{"formula": "Hg₂Cd₄SeTe₅", "sg": "P3m1", "case": "+1.2% biaxial strain in the (0001) plane", "xc": "DFT-LDA", "remark": "doubtful: the gap is so narrow that the bands may be crossed or inverted", "calculated smallest direct gap [eV]": 0.052}
{"formula": "Ti₃ZrO₈", "sg": "Cm", "xc": "GFN1-xTB (tight binding)", "volume [Å³/atom]": 11.3}
{"formula": "AgTi₃", "sg": "Pm3̄m", "case": "-1% biaxial strain in the (001) plane", "xc": "DFT (PBEsol)", "density of states within about 0.2 eV of the Fermi level [states/eV per atom]": 1.847, "mean Fermi velocity [10⁵ m/s]": 1.589}
{"formula": "Mg4SSe2Te", "sg": "Pm", "xc": "DFT (PBEsol)", "mean distance from the Mg site to its 4 nearest neighbours [Å]": 2.597}
{"formula": "Co₂RuZrSi₄", "sg": "Pm", "case": "at 8 GPa", "xc": "PET-OMAD-S (machine-learned potential)", "volume [Å³/atom]": 13.0}
{"formula": "stannite SnZnCu₂Se₄", "xc": "DFT (PBE)", "volume [Å³/atom]": 24.0, "lab value": "volume = 22.93 Å³/atom (diffraction)"}
{"formula": "GeSiS4", "sg": "I-4", "case": "+2% biaxial strain in the (001) plane, other dimensions held", "xc": "DFT (PBEsol)", "hole mass (harmonic mean over directions) [m_e]": 1.191, "energy relative to the unstrained cell [meV/atom]": 2.102, "mean in-plane stress, positive in tension [GPa]": 0.823}
{"formula": "VMoS₂Te₂", "sg": "P3m1", "xc": "r2SCAN+rVV10", "net moment [μB/atom]": 0.15}
{"formula": "Ga4P3As", "sg": "Pmm2", "xc": "GW (G0W0@PBE)", "calculated band gap [eV]": 1.87, "lab value": "GaP0.75As0.25 (alloy, F-43m): band gap = 2.12 eV (300 K, indirect, single-crystal epitaxial film, optical measurement)"}
{"formula": "V₃Ga₃N₈", "sg": "P6̄", "xc": "DFT (PBEsol)", "remark": "doubtful: the gap is so narrow that the bands may be crossed or inverted", "calculated band gap [eV]": 0.06}
{"formula": "AlCuTe₂", "sg": "R3̄m", "xc": "PET-MAD-S 1.6 (machine-learned potential)", "bulk modulus [GPa]": 63}
{"formula": "Bi₂ScSbTe₆", "sg": "R3m", "case": "-1.2% biaxial strain in the (0001) plane", "xc": "PBE+D3(BJ)", "volume [Å³/atom]": 31.5}
{"formula": "SnPbBr₂I₂", "sg": "Pm", "xc": "DFT-LDA", "remark": "doubtful: it includes the strain energy of another functional's geometry", "energy of formation [eV/atom]": -0.97}
{"formula": "AlBAs₂", "sg": "R3m", "xc": "PW91", "calculated band gap [eV]": 0.46}
{"formula": "Ni₈Zn₃CdO₁₆", "sg": "P4̄m2", "xc": "DFT (r2SCAN)", "net moment [μB/atom]": 0.29}
{"formula": "Al₃PAs₂", "sg": "P3m1", "xc": "DFT (PBE)", "calculated band gap [eV]": 1.39}
{"formula": "TaZrYLu", "sg": "Pmm2", "xc": "optB88-vdW", "density of states within about 0.2 eV of the Fermi level [states/eV per atom]": 0.978, "mean Fermi velocity [10⁵ m/s]": 2.525}
{"formula": "SnCdO₃", "sg": "Cm", "xc": "DFT (PBEsol)", "lattice constant a [Å]": 14.06, "lattice constant b [Å]": 3.220, "lattice constant c [Å]": 5.544, "density [g/cm³]": 7.388, "mean distance to the nearest neighbour [Å]": 2.090, "β of the conventional cell [°]": 91.02, "lab value": "SnCdO3 (perovskite type, Pnma): density = 7.615 g/cm³ (X-ray cell volume)"}
{"formula": "PbGeF₈", "sg": "C2/m", "case": "on the lattice of SnGeF8", "xc": "PBE+D3(BJ)", "mean distance to the nearest neighbour [Å]": 1.887, "mean distance from the Pb site to its 6 nearest neighbours [Å]": 2.055}
{"formula": "ScTeCl", "case": "sheet, +1% uniaxial strain along a shortest lattice vector", "xc": "r2SCAN+rVV10", "ionization energy [eV]": 7.24}
{"formula": "B₃N₂P", "sg": "P6̄m2", "xc": "r2SCAN+rVV10", "density of states within about 0.4 eV of the Fermi level [states/eV per atom]": 0.179}
{"formula": "CdCl2-type NiCl₂", "case": "at 1.5 GPa", "xc": "DFT (PBEsol)", "largest spin moment on one atom [μB]": 1.447, "lab value": "NiCl2 (R-3m) at ambient pressure: ordered moment = 2.11 μB (for Ni)"}
{"formula": "LiNaSe₂", "sg": "P6̄m2", "xc": "DFT (PBEsol)", "density [g/cm³]": 3.556, "mean distance to the nearest neighbour [Å]": 2.654, "lattice constant a [Å]": 4.419, "lattice constant c [Å]": 20.75}
{"formula": "TiCr₂Ta₂C₅", "sg": "I4/mmm", "xc": "SevenNet-l3i5 (machine-learned potential)", "lowest optical phonon at the zone centre (negative if imaginary) [cm⁻¹]": 37.01}